Calculated properties

Q: What does HSE06@PBE give for orthorhombic BaH₂(100) (6.6 Å thin film)?
A: The calculated VBM–CBM gap is 3.64 eV.

Task: estimate the DFT-PBEsol result for BaCP₂(101̄0) [R3̄m, #166] (9.0 Å thin film).
Answer: calculated VBM–CBM gap 0.86 eV

Q: What does DFT-r2SCAN give for Al₂AsN [P4̄m2, #115]?
A: The calculated VBM–CBM gap is 0.00 eV.

Task: estimate the DFT-r2SCAN result for the (100) surface of LaRuSi3 [I4mm] (6.4 Å film).
Answer: calculated VBM–CBM gap 0.00 eV
In experiments on bulk LaRuSi3 (I4mm), the band gap is 0 eV (a metal, no gap).

Task: estimate the rSCAN result for ordered Hf₀.₇₅Zr₀.₂₅SSe [Pm, #6].
Answer: calculated VBM–CBM gap 0.64 eV

Task: estimate the optB86b-vdW result for face-centered cubic Pd(111) (15.7 Å thin film).
Answer: calculated VBM–CBM gap 0.00 eV
Experiment gives bulk Pd (Fm-3m) a band gap of 0 eV (a metal, no gap).

Q: What does DFT-PBEsol give for a slab cut parallel to the (110) plane of Al₂CuCo (thickness ≈ 10 Å)?
A: The calculated VBM–CBM gap is 0.00 eV.

Task: estimate the PW91 result for Sn₂CuAu [Imm2, #44].
Answer: calculated VBM–CBM gap 0.00 eV

Task: estimate the DFT-HSE06 result for ordered In₀.₂₅Ga₀.₂₅Al₀.₅P₀.₂₅As₀.₇₅ [Amm2, #38].
Answer: calculated VBM–CBM gap 1.34 eV

Task: estimate the HSE06@PBE result for the (100) surface of Al2BP3 [I-4m2] (7.2 Å film).
Answer: calculated VBM–CBM gap 1.02 eV

Q: What does DFT-PBE give for ordered ZnS₀.₂Se₀.₈ [R3m, #160]?
A: The calculated VBM–CBM gap is 1.19 eV.
Experimentally, ZnS0.2Se0.8 (P63mc) has a band gap of 2.84 eV (nanostructure, UV-vis absorption edge).

Task: estimate the DFT-PBE result for rock-salt ZrN(001) [Fm3̄m, #225] (6.9 Å thin film).
Answer: calculated VBM–CBM gap 0.00 eV
In experiments on bulk ZrN (Fm-3m), the band gap is 0 eV (a metal, no gap).

Task: estimate the DFT (LDA) result for a free-standing 2D crystal of gamma-InSe (1-layer slab).
Answer: calculated VBM–CBM gap 1.44 eV
When InSe (gamma, layered, R3m) is measured, the optical gap is 1.9 eV (few layers, 2 layers, photoluminescence).

Task: estimate the RPBE result for a slab cut parallel to the (100) plane of CoIrGeSi (thickness t ≈ 14 Å (ordered-cell indices)).
Answer: calculated VBM–CBM gap 0.00 eV

Q: What does DFT-PBEsol give for Zn₅MgO₆ [C2, #5]?
A: The calculated VBM–CBM gap is 1.00 eV.

Q: What does PBE+D3(BJ) give for a free-standing 2D crystal of W₃Nb₂S₅Se₅ [Cm, #8] (2 ML)?
A: The calculated VBM–CBM gap is 0.00 eV.

Q: What does HSE06@PBE give for ordered Mg₀.₂₅Zn₀.₇₅O(112̄0) [P3m1, #156] (6.6 Å thin film)?
A: The calculated VBM–CBM gap is 3.48 eV.
In the lab, Mg0.25Zn0.75O (alloy, wurtzite, P63mc) shows a band gap of 3.8 eV (film, 300 K, optical absorption).

Q: What does HSE06@PBE give for MoCaO₄(001) [I4₁/a, #88] (13.8 Å thin film)?
A: The calculated VBM–CBM gap is 5.21 eV.
Experimentally, bulk MoCaO4 (tetragonal scheelite, I41/a) has a band gap of 4.5 eV (single crystal, optical absorption).

Q: What does WC give for AlGa₂N₃(112̄0) [P3m1, #156] (8.0 Å thin film)?
A: The calculated VBM–CBM gap is 1.63 eV.
Measurements on AlGa2N3 (alloy, P63mc) find a band gap of 4.09 eV (film, photoluminescence peak).

Q: What does DFT (LDA) give for ordered Al₀.₄In₀.₂Ga₀.₄P₀.₆As₀.₄ [Cm, #8]?
A: The calculated VBM–CBM gap is 0.92 eV.

Task: estimate the revPBE result for a free-standing 2D crystal of ordered Mo₀.₇₅W₀.₂₅SSe.
Answer: calculated VBM–CBM gap 1.69 eV

Q: What does HSE06@PBE give for ordered Sn₀.₂₅Ge₀.₂₅Si₀.₅O₂ [Imm2, #44]?
A: The calculated VBM–CBM gap is 4.56 eV.

Task: estimate the DFT-r2SCAN result for Sn₂Si₉Ge [Fmm2, #42].
Answer: calculated VBM–CBM gap 0.37 eV

Q: What does PBE+D3(BJ) give for Sn₂MgO₃ [Cmc2₁, #36]?
A: The calculated VBM–CBM gap is 1.10 eV.

Q: What does DFT-PBE give for ordered Cd₀.₆Hg₀.₂Zn₀.₂Te(010) [Cm, #8] (9.1 Å thin film)?
A: The calculated VBM–CBM gap is 1.39 eV.

Q: What does DFT-HSE06 give for ordered Sn₀.₅Si₀.₃₇₅Ge₀.₁₂₅ [Cm, #8]?
A: The calculated VBM–CBM gap is 0.23 eV.

Q: What does DFT-PBE give for a free-standing 2D crystal of ordered W₀.₅Mo₀.₅S₂ [C2/m, #12] (2 ML)?
A: The calculated VBM–CBM gap is 1.25 eV.
In experiments on W0.5Mo0.5S2 (alloy, P63/mmc), the optical gap is 1.87 eV (1 layer, reflectance contrast at room temperature).

Q: What does DFT-HSE06 give for ordered Hg₀.₄Zn₀.₆S₀.₈Se₀.₂ [R3m, #160]?
A: The calculated VBM–CBM gap is 1.28 eV.

Q: What does HSE06@PBE give for ordered GaAs₀.₅P₀.₅ [Cm, #8]?
A: The calculated VBM–CBM gap is 1.76 eV.
As measured, GaAs0.5P0.5 (alloy, F-43m) has a band gap of 2.05 eV.

Task: estimate the DFT-HSE06 result for GeBiSbTe₄ [R3m, #160].
Answer: calculated VBM–CBM gap 0.75 eV
When GeBiSbTe4 (trigonal, R-3m) is measured, the band gap is 0.2 eV.

Q: What does AM05 give for the (010) surface of Sc2In2AlN5 [Imm2] (6.8 Å film)?
A: The calculated VBM–CBM gap is 1.21 eV.

Task: estimate the DFT-PBEsol result for periclase (MgO).
Answer: calculated VBM–CBM gap 4.34 eV
As measured, it has a band gap of 7.8 eV (magnesia).